Calculated properties

Crystal; Symmetry; System; Functional; Remark; Result; lab value
monoclinic MgGaAlO₄; #12; neutral Vac_Al center, calculated in a cell of 42 atoms; r2SCAN; -; "theoretical largest gap near E_F 3.754 eV; theoretical energy gap between occupied and unoccupied states 0.124 eV"; -
monoclinic ordered Ga₀.₆Al₀.₄P; #5; Si_P center (site 3 of 3), 1-in-15 replacement; HSE06; doubtful: the run may have ended in a false, metastable or unconverged electronic or spin state; "theoretical largest gap near E_F 1.960 eV; theoretical energy gap between occupied and unoccupied states 0.000 eV"; -
rhombohedral Be₃ZnS₃Se; #160; Sb_Se center, 1-in-4 replacement; HSE06; -; "theoretical largest gap near E_F 0.710 eV; theoretical energy gap between occupied and unoccupied states 0.000 eV"; -
Sc4GeO8; C2/m; neutral O vacancy (next to 2 Ge and 1 Sc), 26-atom cell; MS1; -; "theoretical largest gap near E_F 2.791 eV; theoretical energy gap between occupied and unoccupied states 2.791 eV"; -
tetragonal cadmium silicon phosphide; #122; -; DD-r2SCANH; -; "theoretical largest gap near E_F 2.086 eV; theoretical energy gap between occupied and unoccupied states 2.086 eV"; band gap 2.2 eV (chalcopyrite, 0 K)
hexagonal ordered ZrBr₁.₅Cl₁.₅; #189; Te_Br center, 1-in-9 replacement; r2SCAN+D3(BJ); -; "theoretical largest gap near E_F 0.291 eV; theoretical energy gap between occupied and unoccupied states 0.000 eV"; -
ZrGe2N4; Cc; Sc substituting for Zr, 1 in 4; HSE06; -; "theoretical largest gap near E_F 1.342 eV; theoretical energy gap between occupied and unoccupied states 1.342 eV; total magnetic moment per cell 1 μ_B; largest local spin magnetic moment μ_spin 0.598 μ_B"; -
monoclinic magnesium heptaboride; #12; -; PBEsol+D3(BJ); -; "theoretical largest gap near E_F 1.420 eV; theoretical energy gap between occupied and unoccupied states 1.420 eV"; MgB7 (Imma): band gap 1.9 eV (single crystal, UV-vis spectroscopy)
trigonal YbMgSn; #157; neutral Vac_Sn center (next to 3 Mg and 6 Yb), calculated in a cell of 27 atoms; r2SCAN0; 4f levels left out; "theoretical largest gap near E_F 0.324 eV; theoretical energy gap between occupied and unoccupied states 0.000 eV"; -
GaAlNP; Cm; -; r2SCAN+rVV10; -; "theoretical largest gap near E_F 0.367 eV; theoretical energy gap between occupied and unoccupied states 0.367 eV"; -
monoclinic ScAl₂N₃; #8; C_N center (site 2 of 6), C doping level: 16.7%; HSE06; doubtful; "theoretical largest gap near E_F 1.952 eV; total magnetic moment per cell 0.500 μ_B; largest local spin magnetic moment μ_spin 0.200 μ_B"; -
A-type Y2O3; P-3m1; -; PBEsol; -; "theoretical largest gap near E_F 4.123 eV; theoretical energy gap between occupied and unoccupied states 4.123 eV"; Y2O3 (Ia-3): band gap 5.6 eV (approximate value)
Zn3SSeTe; C2; In substituting for Zn (next to 2 S and 2 Se), 1 in 15; PBEsol; doubtful: it relaxed to a cell whose proportions differ from the given one's by over 8%; "theoretical largest gap near E_F 0.593 eV; theoretical energy gap between occupied and unoccupied states 0.000 eV"; -
orthorhombic ordered Cd₀.₄Zn₀.₆O; #44; Ga_Cd center, 1-in-6 replacement; HSE06; -; "theoretical largest gap near E_F 1.406 eV; theoretical energy gap between occupied and unoccupied states 0.000 eV"; Cd0.4Zn0.6O (alloy, wurtzite, P63mc): optical gap 2.95 eV (direct, electrodeposited polycrystalline film, optical transmission)
orthorhombic barium titanate; -; As_Ti center, 1-in-6 replacement; HSE06; doubtful: the run may have ended in a false, metastable or unconverged electronic or spin state; "theoretical largest gap near E_F 1.991 eV; theoretical energy gap between occupied and unoccupied states 0.000 eV; total magnetic moment per cell 0.000 μ_B; largest local spin magnetic moment μ_spin 0.000 μ_B"; undoped BaTiO3 (perovskite, P4mm): band gap 3.22 eV
orthorhombic Ag₃PSe₄; #31; Bi_Ag center (site 2 of 2), 1-in-12 replacement; RS-DDH; -; "theoretical largest gap near E_F 1.374 eV; theoretical energy gap between occupied and unoccupied states 1.374 eV"; -
Hf2SnS5Se; -; neutral Hf vacancy (next to 6 S) in a sheet, 27-atom cell; HSEsol; -; "theoretical largest gap near E_F 1.808 eV; theoretical energy gap between occupied and unoccupied states 1.808 eV"; -
NiBi₂F₈; -; neutral Vac_Bi center in a sheet, calculated in a cell of 33 atoms; HISS; doubtful; theoretical largest gap near E_F 3.499 eV; -
GaAl2P3; P63mc; neutral P vacancy (next to 4 Al), 36-atom cell; CAM-B3LYP; -; "theoretical largest gap near E_F 1.566 eV; theoretical energy gap between occupied and unoccupied states 0.000 eV; total magnetic moment per cell 1 μ_B; largest local spin magnetic moment μ_spin 0.090 μ_B"; -
orthorhombic CsRbMgSn; #38; neutral Mg_Sn center (site 1 of 2), calculated in a cell of 32 atoms; HSE06; doubtful; "theoretical largest gap near E_F 0.217 eV; theoretical energy gap between occupied and unoccupied states 0.217 eV"; -
triclinic Zn₇S₅Te₂; #1; P_S center (site 3 of 5), 1-in-10 replacement; HSE06; -; "theoretical largest gap near E_F 1.817 eV; theoretical energy gap between occupied and unoccupied states 0.000 eV"; -
monoclinic Pb₄SnSTe₄; #8; Bi_Te center (site 4 of 4), 1-in-12 replacement; HSE06; -; "theoretical largest gap near E_F 0.584 eV; theoretical energy gap between occupied and unoccupied states 0.000 eV"; -
C40 chromium disilicide; -; -; PBE0; -; "theoretical largest gap near E_F 2.112 eV; theoretical energy gap between occupied and unoccupied states 2.112 eV"; band gap 0.34 eV (300 K, bulk sample)
monoclinic InAl₅As₅Sb; #8; -; HISS; -; "theoretical largest gap near E_F 2.020 eV; theoretical energy gap between occupied and unoccupied states 2.020 eV"; -
orthorhombic Be₃ZnS₂Se₂; #35; As_S center, 1-in-8 replacement; r2SCAN+rVV10; -; "theoretical largest gap near E_F 1.872 eV; theoretical energy gap between occupied and unoccupied states 0.273 eV"; -
rhombohedral Na₂SiTeO₆; #146; -; PBE0-1/3; -; "theoretical largest gap near E_F 7.046 eV; theoretical energy gap between occupied and unoccupied states 7.046 eV"; -
hexagonal gallium(III) sulfide; -; Cu_Ga center (site 1 of 2), 1-in-12 replacement; PBEsol; -; "theoretical largest gap near E_F 0.928 eV; theoretical energy gap between occupied and unoccupied states 0.928 eV"; undoped Ga2S3 (Cc): band gap 3.4 eV
monoclinic SbAsTe₃; #12; Pb_Sb center, 1-in-6 replacement; HSE06+D3(BJ); -; "theoretical largest gap near E_F 0.477 eV; theoretical energy gap between occupied and unoccupied states 0.000 eV"; -
tetragonal In₂GaP₂Sb; #119; -; MS0; -; "theoretical largest gap near E_F 0.299 eV; theoretical energy gap between occupied and unoccupied states 0.299 eV"; -
sillimanite (Al2SiO5); Pnma; Ga substituting for Al (6-fold site), 1 in 8; TPSSh; -; "theoretical largest gap near E_F 6.096 eV; theoretical energy gap between occupied and unoccupied states 6.096 eV"; undoped Al2SiO5 (Pnma): band gap 9.1 eV (single crystal, XPS valence edge plus core-level electron energy loss onset)
rhombohedral ordered Ga₀.₈₇₅Al₀.₁₂₅P; #160; Zn_Ga center (site 1 of 7), 1-in-21 replacement; r2SCAN+D3(BJ); doubtful: a label or description may not fit the structure that was computed; theoretical largest gap near E_F 1.476 eV; -
HP-bismuth oxide; -; Cd_Bi center (5-fold site), Cd doping level: 6.25%; PBEsol; -; "theoretical largest gap near E_F 1.615 eV; theoretical energy gap between occupied and unoccupied states 0.000 eV"; Bi2O3 (phase not stated): band gap 2.8 eV (n-type electrode)